Within r2SCAN+D3(BJ), VMo₃S₆Se₂ [Imm2, orthorhombic] is found to have a lattice constant a of 3.204 Å, a lattice constant b of 24.64 Å and a lattice constant c of 5.551 Å.
An Al(In) center (4-fold site) in In₂ScS₄ [Imma, orthorhombic] (sublattice concentration 1/8) was studied in r2SCAN, where its lattice constant a equals 7.588 Å, its lattice constant b equals 7.659 Å, its lattice constant c equals 11.14 Å, its mean distance from the doped site to its 4 nearest neighbours equals 2.296 Å and its change in volume per atom equals -0.908 %.
Within r2SCAN, a S(Te) center (3-fold site) in AgTe₃I [Pmna, orthorhombic] (sublattice concentration 1/24) is found to have a lattice constant a of 16.36 Å, a lattice constant b of 4.969 Å, a lattice constant c of 8.846 Å, a mean distance from the doped site to its 3 nearest neighbours of 2.512 Å and a change in volume per atom of -1.047 %.
Zr₄AsSe₅ [C2/m, monoclinic] was studied in r2SCAN, where its lattice constant a equals 16.58 Å, its lattice constant b equals 3.816 Å, its lattice constant c equals 7.690 Å, its density equals 5.822 g/cm³, its mean distance to the nearest neighbour equals 2.683 Å and its β of the conventional cell equals 101.9 °.
Within r2SCAN, SnCa₂GeTe₄ [P2/m, monoclinic] is found to have a lattice constant a of 7.715 Å, a lattice constant b of 4.448 Å and a lattice constant c of 7.773 Å.
BiPt₂Sb [P6̄m2, hexagonal] was studied in r2SCAN, where its lattice constant a equals 4.283 Å and its lattice constant c equals 5.540 Å.
Within r2SCAN, an O(C) center (site 2 of 2) in AlTa₄C₃ MAX phase (4.17% O doping) is found to have a lattice constant a of 3.119 Å, a lattice constant c of 24.24 Å, a mean distance from the doped site to its 6 nearest neighbours of 2.310 Å and a change in volume per atom of -0.107 %.
A Ba(Rb) center in RbCsBr₂F₂ [I4mm, tetragonal] (sublattice concentration 1/5) was studied in HSE06, where its lattice constant a equals 4.189 Å, its lattice constant c equals 20.63 Å, its mean distance from the doped site to its 5 nearest neighbours equals 2.612 Å and its change in volume per atom equals 0.977 %.
Within r2SCAN, a Ti(Ta) center in D022 Pd₃Ta (sublattice concentration 1/9) is found to have a lattice constant a of 3.895 Å, a lattice constant c of 7.987 Å, a mean distance from the doped site to its 12 nearest neighbours of 2.779 Å and a change in volume per atom of -0.245 %.
Within r2SCAN, a Si(Sn) center (next to 4 Ge) in SnGe [R3̄m, rhombohedral] (sublattice concentration 1/16) is found to have a lattice constant a of 4.307 Å, a lattice constant c of 42.48 Å, a mean distance from the doped site to its 4 nearest neighbours of 2.479 Å and a change in volume per atom of -1.868 %.
Zr₂Se₃Te [Cc, monoclinic] was studied in HSE06+D3, where its lattice constant a equals 14.09 Å, its lattice constant b equals 7.652 Å, its lattice constant c equals 6.632 Å, its density equals 5.343 g/cm³, its mean distance to the nearest neighbour equals 2.707 Å and its β of the conventional cell equals 108.0 °.
Within r2SCAN, an Al(Si) center (5-fold site) in NiSrSi₃ [I4mm, tetragonal] (sublattice concentration 1/27) is found to have a lattice constant a of 4.180 Å, a lattice constant c of 9.798 Å, a mean distance from the doped site to its 5 nearest neighbours of 2.631 Å and a change in volume per atom of 0.560 %.
Within HSE06, Cd₄MgS₅ [R3m, rhombohedral] is found to have a lattice constant a of 4.132 Å, a lattice constant c of 50.61 Å, a density of 4.221 g/cm³, a mean distance to the nearest neighbour of 2.517 Å and a shortest distance between two atoms of 2.444 Å.
Within r2SCAN, a Hf(Zn) center in LiNbO3-type zinc metagermanate [R3c, rhombohedral] (sublattice concentration 1/8) is found to have a lattice constant a of 5.048 Å, a lattice constant c of 14.34 Å, a mean distance from the doped site to its 3 nearest neighbours of 2.028 Å and a change in volume per atom of 11.25 %.
Al₇Ni₂Co₅ [C2/m, monoclinic] was studied in r2SCAN, where its lattice constant a equals 12.07 Å, its lattice constant b equals 4.027 Å and its lattice constant c equals 8.544 Å.
lithium triniobate [P2₁/c, monoclinic] was studied in r2SCAN, where its lattice constant a equals 7.494 Å, its lattice constant b equals 5.025 Å, its lattice constant c equals 15.33 Å, its density equals 4.987 g/cm³, its mean distance to the nearest neighbour equals 1.892 Å and its β of the conventional cell equals 107.3 °. Experimentally, it has a = 7.459, b = 5.034, c = 15.27 Å (crystal structure determination, on the paper's own axes).
Within r2SCAN, a Cu(Mg) center in huanzalaite (magnesium tungsten oxide) (sublattice concentration 1/4) is found to have a lattice constant a of 4.675 Å, a lattice constant b of 5.715 Å, a lattice constant c of 4.901 Å, a mean distance from the doped site to its 6 nearest neighbours of 2.084 Å and a change in volume per atom of -0.183 %.
A Cu(Ga) center in SC16 gallium(III) arsenide [Pa3̄, cubic] (sublattice concentration 1/32) was studied in r2SCAN, where its lattice constant a equals 6.944 Å, its mean distance from the doped site to its 4 nearest neighbours equals 2.410 Å and its change in volume per atom equals -0.769 %.
Ba substituting for Y in YScO3 [Imma] (12.5% Ba) was studied in r2SCAN, where its lattice constant a equals 5.642 Å, its lattice constant b equals 8.124 Å, its lattice constant c equals 5.557 Å, its mean distance from the doped site to its 5 nearest neighbours equals 2.617 Å and its change in volume per atom equals 1.818 %.
Within PBEsol, plutonium monoantimonide [Fm3̄m, cubic] is found to have a lattice constant a of 6.135 Å, a density of 10.53 g/cm³, a mean distance to the nearest neighbour of 3.067 Å and a shortest distance between two atoms of 3.067 Å. In the lab, PuSb (Fm-3m) shows a = 6.24 Å (NaCl type) and a density of 9.86 g/cm³ (fcc).
Within r2SCAN, a S(P) center in Ag₂SrBaP₂ [P3̄m1, trigonal] (sublattice concentration 1/8) is found to have a lattice constant a of 4.450 Å, a lattice constant c of 8.681 Å, a mean distance from the doped site to its 3 nearest neighbours of 2.739 Å and a change in volume per atom of 0.434 %.
Within r2SCAN, an As(Se) center (next to 1 Cd and 3 Hg) in HgCd₂SSe₂ [P3m1, trigonal] (sublattice concentration 1/8) is found to have a lattice constant a of 4.262 Å, a lattice constant c of 10.57 Å, a mean distance from the doped site to its 4 nearest neighbours of 2.572 Å and a change in volume per atom of -0.610 %.
Within r2SCAN, Al₃Sc₄YN₈ [R3m, rhombohedral] is found to have a lattice constant a of 3.109 Å and a lattice constant c of 60.77 Å.
NaIBr2 [P63/mmc] was studied in HSE06, where its lattice constant a equals 4.657 Å, its lattice constant c equals 16.45 Å, its density equals 3.330 g/cm³, its mean distance to the nearest neighbour equals 2.787 Å and its shortest distance between two atoms equals 2.705 Å.